First-principles data

Calculations on CsK2InCl6 (R3) (+2% biaxial strain in the (0001) plane, other dimensions held) with r²SCAN yield a static dielectric constant κ of 6.0.
Calculations on Rb2SrSnS4 (I-42m) (on the lattice of K2SrSnS4) with r²SCAN yield a static dielectric constant κ of 7.9.
With PBEsol, we obtain for MgZn7S5Se3 (P3m1) a static dielectric constant κ of 9.2.
Calculations on GaPS2TeSe (P1) (lattice fixed to that of AlPS2TeSe) with PBEsol yield a static dielectric constant κ of 11.8.
Calculations on KNaLi2Be4SbP3 (Cm) with r²SCAN (remark: doubtful) yield a static dielectric constant κ of 11.9.
Calculations on KAlSeTe (I2_12_12_1) with PBEsol yield a static dielectric constant κ of 9.7.
With r²SCAN, we obtain for Ba2SrTiSn2O9 (P-3m1) (remark: doubtful: two programs disagree under PBEsol) a static dielectric constant κ of 35.9.
With PBEsol, we obtain for Cd2SnSiP4 (I-4) (remark: doubtful) a static dielectric constant κ of 14.5.
With PBEsol, we obtain for CaIn2PbBr6 (R3) (+3% uniaxial strain along [0001], other dimensions held) a static dielectric constant κ of 15.0.
As measured, SrIn2O4 (Pnma) has a static permittivity of 12.3 (polycrystal, 96.5% dense, microwave dielectric measurement). With PBEsol, we obtain for SrIn2O4 (Cmcm) a static dielectric constant κ of 18.0.
With PBEsol, we obtain for Cu3TaS3Te (R3m) a static dielectric constant κ of 7.7.
Calculations on H2CdO2 (Cm) (+3% biaxial strain in the (001) plane, other dimensions held) with PBEsol yield a static dielectric constant κ of 8.9.
Calculations on CdZn5SSe5 (Pm) (lattice fixed to that of MgZn5SSe5) with PBEsol (remark: doubtful) yield a static dielectric constant κ of 10.2.
Calculations on Ba2ZnO2Br2 (C2/m) with r²SCAN yield a static dielectric constant κ of 10.7.
With r²SCAN, we obtain for BeAg2TiSe4 (I-4) (at 1 GPa) a static dielectric constant κ of 11.9.
Calculations on Cd2PbS2Se (P1) with PBEsol (remark: doubtful) yield a static dielectric constant κ of 50.2.
With PBEsol, we obtain for Li2LuYSe4 (P2/m) (on the lattice of Li2LaYSe4) a static dielectric constant κ of 24.7.
When unstrained GaN (wurtzite, P63mc) is measured, the static permittivity is 9. Calculations on hexagonal GaN (ε_biax = +3% in the (11-20) plane, all other strains zero) with PBEsol yield a static dielectric constant κ of 11.6.
Calculations on CsHS (R3m) with r²SCAN yield a static dielectric constant κ of 6.2.
With r²SCAN+D3(BJ)-ATM, we obtain for NaHF2 (Pnnm) a static dielectric constant κ of 4.9.
With PBEsol, we obtain for ScInW2O8 (P-3m1) (pressure: 6 GPa) a static dielectric constant κ of 11.5.
With PBEsol, we obtain for Sr3Al2As3P (C2) (remark: doubtful) a static dielectric constant κ of 17.0.
Calculations on SrInAlTe2Se2 (Pnc2) with r²SCAN+D3(BJ)-ATM yield a static dielectric constant κ of 10.7.
With LDA, we obtain for MgCd3SeS3 (R3m) a static dielectric constant κ of 9.0.